First-principles data

[r2SCAN+rVV10] CuInSiS4 (I-4, No. 82): calculated band gap = 1.92 eV
[DFT-r2SCAN] HgGa2O4 (Fd-3m): calculated band gap = 1.16 eV
[DD-r2SCANH with spin-orbit coupling] BaSn(PO4)2 (C2/m, No. 12): calculated band gap = 8.21 eV [experiment: optical gap = 3.65 eV (UV absorption edge, UV-Vis absorption)]
[r2SCAN+rVV10] NaYMo2O8 (I-4): calculated band gap = 3.59 eV
[r2SCAN+rVV10] Ba3IrN3 (P6_3/m, No. 176): calculated band gap = 0.00 eV
[r2SCAN+rVV10] TaCo5 (Cmmm, No. 65): calculated band gap = 0.00 eV
[DFT-HSE06] KY(TeO3)2 (Pnma, No. 62): calculated band gap = 4.23 eV
[DFT-HSE06] ordered Ga0.875Al0.125P (F-43m, No. 216): calculated band gap = 2.27 eV
[r2SCANh] α-lithium metaaluminate (R-3m, No. 166): calculated band gap = 8.50 eV
[DFT-HSE06] Sc2TeS2 (Immm, No. 71): calculated band gap = 1.61 eV
[DFT-HSE06] hexagonal gadolinium indate: calculated band gap = 3.44 eV
[r2SCAN+rVV10] TaNbSe (P4/nmm, No. 129): calculated band gap = 0.00 eV
[DFT-PBEsol] Sc4CSb2 (I4/mmm, No. 139): calculated band gap = 0.00 eV
[DFT-HSE06] Sb2P3Te9 (P21/c): calculated band gap = 1.15 eV
[DFT-HSE06] spinel CdGa2O4 (Fd-3m): calculated band gap = 3.40 eV [experiment: band gap = 3.5 eV (powder, diffuse reflectance)]
[r2SCAN+rVV10] ordered BeTe0.75Se0.25 (P-43m, No. 215): calculated band gap = 2.29 eV
[evGW0] As2SO6 (P2_12_12, No. 18): calculated band gap = 7.32 eV
[DFT-r2SCAN] Sr3MgSi8 (R32, No. 155): calculated band gap = 0.00 eV
[DD-RSH-CAM] BeP2N4 (R-3): calculated band gap = 6.68 eV
[r2SCAN+rVV10] LaIrAs (I4_1md, No. 109): calculated band gap = 0.00 eV [experiment: band gap = 0 eV (a metal, no gap)]
[DFT-r2SCAN] BaIn2Sb4 (Pnma): calculated band gap = 0.40 eV [experiment: band gap = 0.1 eV (approximate)]
[DD-r2SCANH with spin-orbit coupling] Tl2BaO2 (R-3m): calculated band gap = 2.73 eV
[DFT-HSE06] Sr2PBr (R-3m, No. 166): calculated band gap = 2.22 eV
[r2SCAN+rVV10] HgPb2Sb2 (R-3m, No. 166): calculated band gap = 0.00 eV